DFT results

NaYbS2 (space group R-3m, rhombohedral) by HSE06+D3 -> unit cell dimension a 3.860 Å, length of lattice vector c 19.218 Å; vs measured: a = 3.902, c = 19.91 Å (α-NaFeO2 type, X-ray diffraction)
scheelite-type PbWO4 (space group I41/a) by vdW-DF2 -> atomic volume 16.4 Å^3/atom; vs measured: volume = 14.91 Å³/atom (1 K, diffraction)
rock-salt europous oxide by BLYP -> E_form -2.88 eV/atom; vs measured: formation enthalpy = -592 kJ/mol (298 K)
MgCr2O4 (space group Fd-3m) by r²SCAN+rVV10 (remark: in its own antiferromagnetic order) -> net magnetization 0.00 μ_B/atom
K2Au2SnS4 (space group P-1) by HSEsol -> theoretical smallest direct gap 2.99 eV
C15 NbCo2 (space group Fd-3m, cubic) by vdW-DF-cx -> net magnetization 0.00 μ_B/atom
ScSI (space group Pmmn, orthorhombic) by DFT-r2SCAN -> cell parameter along the b axis 5.079 Å, length of lattice vector c 9.366 Å
RbBO2 (space group R-3c) by r²SCAN+rVV10 -> atomic volume 15.6 Å^3/atom; vs measured: volume = 16.12 Å³/atom (293 K, diffraction)
Eu2ZnGe2OS6 (space group P-421m, tetragonal) by DFT-PBEsol -> atomic volume 21.6 Å^3/atom
Y3Ga5O12 (space group Ia-3d) by DFT-PBEsol -> E_form -2.63 eV/atom
alpha-nitrate of potash by r²SCAN+D3 -> static εr 4.1; vs measured: static permittivity = 5 (niter)
TlTaS3 (space group Pnma, orthorhombic) by rVV10 -> E_form -0.86 eV/atom
fangite (Tl3AsS4) by vdW-DF2 -> unit cell dimension a 9.384 Å, cell parameter along the b axis 11.407 Å, length of lattice vector c 9.573 Å; vs measured: a = 8.894, b = 10.855, c = 9.079 Å (diffraction, on the paper's own axes)
CuB2O4 (space group I-42d) by DFT-PBE -> high-frequency dielectric constant 5.00
zhangpeishanite (barium chlorofluoride) by vdW-DF3-opt2 -> elastic stiffness constant C33 68.6 GPa, elastic stiffness constant C44 20.9 GPa, elastic stiffness constant C66 26.2 GPa; vs measured: C33 = 65.6 GPa (sound velocities), C44 = 20.4 GPa (sound velocities), C66 = 23.8 GPa (sound velocities)
merenskyite (palladium ditelluride) by AM05 -> E_form -0.36 eV/atom; vs measured: formation enthalpy = -75.75 kJ/mol (298.15 K, solution calorimetry)
1T-germanium(II) iodide by OFR2 -> theoretical smallest direct gap 2.07 eV; vs measured: band gap = 2.59 eV (optical measurement)
Ba2SmInTe5 (space group Cmc21), on the r2SCAN+rVV10 structure by G0W0 and the Wannier-Mott model, for the lowest exciton, which may be dark or indirect (remark: with the binding by the Wannier–Mott model; 4f levels left out) -> theoretical optical gap 1.70 eV
CsCdAuS2 (space group Cmme, orthorhombic) by DFT-HSE06 -> E_form -0.82 eV/atom
wurtzite magnesium telluride by DFT-HSE06 -> E_form -1.04 eV/atom; vs measured: formation enthalpy = -208 kJ/mol, or -1.08 eV/atom (powder, tabulated experimental enthalpy)
Na2MnGe2Se6 (space group I4/mcm, tetragonal) by vdW-DF2 -> E_form -0.59 eV/atom
rynersonite (calcium metatantalate) by RPBE -> high-frequency dielectric constant 4.82
samarium(III) phosphate (space group P21/c, monoclinic) by DFT-r2SCAN -> unit cell dimension a 6.350 Å, cell parameter along the b axis 6.899 Å, length of lattice vector c 8.049 Å, beta 126.07 °; vs measured: b = 6.89 Å (powder X-ray diffraction, on the paper's own axes)
AlV4S8 (space group F-43m, cubic) by LAK -> unit cell dimension a 9.937 Å; vs measured: a = 9.688 Å (single crystal, single-crystal X-ray diffraction)
orthorhombic dibarium silicate (space group Pnma, orthorhombic), r2SCAN-optimized structure by G₀W₀@r²SCAN -> theoretical bandgap 7.44 eV
NaCeP2Se6 (space group P21/c) by DFT-HSE06 -> net magnetization 0.10 μ_B/atom
sillenite Bi12GeO20 by revPBE+D3 -> atomic volume 15.9 Å^3/atom; vs measured: volume = 15.82 Å³/atom (diffraction)
gadolinium gallium garnet (GGG) by DFT-PBEsol -> E_form -2.59 eV/atom
CaFeSi2O6 (space group C2/c, monoclinic) by r²SCAN+U -> atomic volume 11.3 Å^3/atom; vs measured: volume = 11.25 Å³/atom (diffraction)
strontium selenate (space group P21/c, monoclinic), r2SCAN-optimized structure by r²SCAN0 -> theoretical bandgap 7.14 eV
rock-salt TiC (space group Fm-3m) by DFT-PBE -> unit cell dimension a 4.333 Å; vs measured: a = 4.32 Å
MnGeP2 (space group I-42d) by PBE0 -> theoretical bandgap 2.66 eV